HSE06 run on Mn2PdSc3 in P4/mmm finished: volume = 19.7 Å³/atom
r2SCAN+D3(BJ) run on AuBr3 in P-1, at 3 GPa finished: volume = 26.6 Å³/atom; vs experiment: AuBr3 (P21/c) at ambient pressure: volume 30.66 Å³/atom (diffraction)
SevenNet-l3i5 (machine-learned potential) run on Ca2Mg3Pd in R-3m finished: volume = 24.6 Å³/atom
BLYP run on NbSi6TaZr in P2 finished: volume = 16.2 Å³/atom
r2SCAN run on BaTa2O6 (barium metatantalate) in P4/mmm finished: volume = 14.1 Å³/atom
r2SCAN run on Cu4ErIn in F-43m finished: volume = 15.2 Å³/atom
r2SCAN+rVV10 run on kesterite Cu2ZnGeS4 in I-4 finished: volume = 18.3 Å³/atom
r2SCAN run on cubic perovskite strontium ferrate(IV) in Pm-3m, +1.5% biaxial strain in the (110) plane finished: volume = 11.5 Å³/atom
PBEsol run on GaHf2Pd in Fm-3m finished: volume = 17.9 Å³/atom
rMS-RPBEl run on AlAsB5P5 in Pm, +2% uniaxial strain along [010] finished: volume = 13.7 Å³/atom
SevenNet-l3i5 (machine-learned potential) run on IrMoNiZn in I-4m2 finished: volume = 13.6 Å³/atom
PBEsol run on B3 magnesium telluride, -2.4% uniaxial strain along [001] finished: volume = 33.2 Å³/atom; vs experiment: unstrained MgTe (P63mc): volume 33.00 Å³/atom (diffraction)
HSE06 run on C2TaZr in P-3m1 finished: volume = 11.9 Å³/atom
PBEsol run on F6GaHgRb in P312 finished: volume = 18.2 Å³/atom
PBEsol run on Si3Zr2 in Fdd2 finished: volume = 16.2 Å³/atom
PBEsol run on half-Heusler LuNiBi in F-43m finished: volume = 20.9 Å³/atom
OFR2 run on GeOSr3 in Imma finished: volume = 25.2 Å³/atom; vs experiment: GeOSr3 (Pnma): volume 25.73 Å³/atom (diffraction)
r2SCAN run on HfK2Se3SnTe in Pm finished: volume = 30.0 Å³/atom
PBEsol run on CMo2Si in Pmm2 finished: volume = 12.6 Å³/atom
N12 run on As2Hg3In3PSe3 in Cm finished: volume = 28.2 Å³/atom
r2SCAN run on AsBiMg2Rb2 in P4mm finished: volume = 32.2 Å³/atom
PBEsol run on MnFe2S4 in C2/m (remark: doubtful) finished: volume = 12.8 Å³/atom
LDA run on Ru3Rh in Pmm2 finished: volume = 13.1 Å³/atom
HSE06+D3(BJ) run on Ga6SSe5 in P3m1 finished: volume = 23.1 Å³/atom